compound & space group & case & lab value & functional & remark & result \\
\hline
Al₄Se₃S & P3m1 & - & - & PBE+D3(BJ) & - & theoretical density 3.292 g/cm^3; average nearest-neighbor distance ⟨dNN⟩ 2.418 Å; lattice parameter along the a axis 3.684 Å; length of lattice vector c 16.17 Å; ⟨dNN⟩ (Al site, 4-fold coordination) 2.454 Å \\
strontium hafnate (SrHfO₃) & R3m & - & SrHfO3 (Pnma): band gap 6.1 eV (film, spectroscopic ellipsometry) & PBEsol & doubtful & calculated direct gap Eg,dir 4.104 eV \\
HfZrCrN3 & I4mm & - & - & MACE-MPA-0 (machine-learned potential) & - & E_form -1.32 eV per atom \\
K₅PS₄Cl₂ & Amm2 & - & - & PBE & - & volume 32.1 Å3/atom \\
ScTaC2 & R-3m & +0.8% biaxial strain in the (0001) plane & - & PBEsol & - & lattice parameter along the a axis 3.195 Å; length of lattice vector c 15.70 Å; theoretical density 8.972 g/cm^3; average nearest-neighbor distance ⟨dNN⟩ 2.240 Å; minimum first-shell distance around Ta 2.218 Å; longest center-to-vertex distance in the Ta coordination polyhedron 2.218 Å \\
Pb3CdSSe3 & R3m & - & - & PBEsol & - & directionally averaged hole effective mass (harmonic mean) 0.200 m₀ \\
GeSi₃ & Cmcm & +4.5% uniaxial strain along [001] & - & PBEsol & - & volume 21.3 Å3/atom \\
Sn₂Ge₂SeS & P4mm & - & - & PET-OMAD-S (machine-learned potential) & - & volume 21.9 Å3/atom \\
Fe₃CoMn₂ & P3m1 & - & - & PBEsol & - & E_form -0.01 eV per atom \\
monoclinic tantalum ditelluride & C2/m & -1.5% biaxial strain in the (001) plane, other dimensions held & - & LDA & - & DOS within ~0.2 eV of EF 0.367 states/eV per atom \\
Cu₄InGa₃O₈ & C2/m & - & - & LDA & - & polycrystalline shear modulus in the Voigt-Reuss-Hill approximation 57.38 GPa; Young's modulus E in the Hill approximation 154.9 GPa; Poisson's ratio νH in the Hill approximation 0.350; longitudinal sound speed in the polycrystalline material 6.154 km/s; transverse elastic wave velocity in the polycrystal 2.959 km/s \\
NiAg & P63/mmc & - & - & LDA & doubtful & net spin moment 0.05 Bohr magnetons per atom \\
BaMgOS & R3m & - & - & revTPSS & - & me* 0.31 m₀ \\
Mo2NbN3 & P-6 & on the lattice of Ta2NbN3 & - & WC & - & DOS within ~0.2 eV of EF 0.854 states/eV per atom \\
EuHgO₂ & P6₃22 & - & - & PBE+U & - & E_form -1.92 eV per atom \\
InAlGa2N3P & Pm & -3% biaxial strain in the (001) plane & - & LDA & - & E_strained − E_unstrained 22.55 meV atom⁻¹; mean biaxial stress (tension positive) -8.858 GPa \\